compound; space group; system; experimental value; method; calculated energy gap [eV]
Fe₃Al₂Si₄; Cmcm; -; -; r2SCANh; 0.00
BaHgSe₂; Pmc2₁; geometry optimized at the r²SCAN+rVV10 level; band gap 1.56 eV (optical diffuse reflectance spectroscopy); DD-r2SCANH with spin-orbit coupling; 1.73
tetragonal AgInS₂; -; -; band gap 1.87 eV (300 K); vdW-DF2; 0.10
Ag₅IO₆; R-3c; -; band gap 1.4 eV (optical); HSE06, corrected for spin-orbit coupling; 1.11